Simulation summary

| Compound | Symmetry | Case | Method | Calculated band-gap energy [eV] | expt. |
|---|---|---|---|---|---|
| BiAuS2 | R-3m | - | WC | 0.64 | - |
| PdRuAs | F-43m | - | optB86b-vdW | 0.00 | - |
| Hg3ZnTe4 | Amm2 | at 2 GPa | SOGGA11 | 0.52 | - |
| SnAuBa | P6_3/mmc | - | PBEsol+D3(BJ) | 0.00 | - |
| WFe4 | I4/mmm | - | r2SCAN+SOC | 0.00 | - |
| silver selenate | Fddd | in the unit cell of Ag2SO4 | r2SCAN0+SOC | 2.89 | - |
| Pd3Ti2 | C2/m | - | AM05+SOC | 0.00 | - |
| half-Heusler HfIrSb | F-43m | - | HSE06 hybrid DFT | 1.73 | - |
| Zn4YCa | Immm | - | HSE06 hybrid DFT | 0.00 | - |
| Zr2VTiSi4 | Pm | - | SCAN | 0.00 | - |
| PbGa2Br6 | R3 | -4.5% (0001) biaxial strain, out-of-plane dimension fixed | r2SCANh | 3.70 | - |
| scheelite calcium tungsten oxide | - | +2.25% [110]/[001] shear strain | r2SCAN meta-GGA | 4.60 | - |
| Zn4OTe3 | P-43m | - | optB88-vdW | 0.00 | - |
| In2GaAl2Sb5 | I-4m2 | - | HSE06 hybrid DFT | 0.97 | - |
| LaYCu2In6 | Amm2 | - | WC | 0.00 | - |
| SrGeN2 | I-42d | - | GW (G0W0@HSE06) | 4.33 | - |
| Ir6TiHfSc4 | C2/m | under biaxial strain of -0.5% in the (100) plane | r2SCAN meta-GGA | 0.00 | - |
| Hf2AlO | P63/mmc | - | HSE12 | 0.00 | - |
| Sc2RbCl7 | Cmmm | +3% (001) biaxial strain, out-of-plane dimension fixed | DFT (PBEsol) | 2.48 | - |
| Sn6S2Se3Te | P2/m | on the lattice of Pb6S2Se3Te | HSE06 hybrid DFT | 0.00 | - |
| Cd4Zn2Al | I4/mmm | on the lattice of Au4Zn2Al | HSE06 hybrid DFT | 0.00 | - |
| CdSb2 | I4122 | - | HSE06 hybrid DFT | 0.38 | - |
| strontium orthovanadate | R-3m | under biaxial strain of -3.6% in the (0001) plane | DD-RSH-CAM | 7.17 | unstrained Sr3V2O8 (R-3m): optical gap = 3.75 eV (powder, diffuse reflectance edge) |
| PdAu2Cr | P4/mmm | - | r2SCAN+rVV10 | 0.00 | - |
| Co2TaB2 | I4/mmm | under biaxial strain of -1.5% in the (110) plane | DFT-LDA | 0.00 | - |
| Sn2CuPd2 | P-3m1 | - | DFT-LDA | 0.00 | - |
| CuLaAl2 | F-43m | in the unit cell of Mg2LaCu | HSE06 hybrid DFT | 0.00 | - |
| K2PtCl6-type rubidium hexachlorotitanate | - | - | HISS | 4.11 | - |
| AlGaBP3 | Imm2 | - | GW (G0W0@HSE06) | 1.74 | - |
| PbCd5Se6 | C2/m | - | DFT (PBEsol) | 0.00 | - |
| HgCaF4 | P4/mmm | - | AK13 | 3.69 | - |
| Mg2Ge4Te3Se3 | Cm | - | DFT (PBEsol) | 0.49 | - |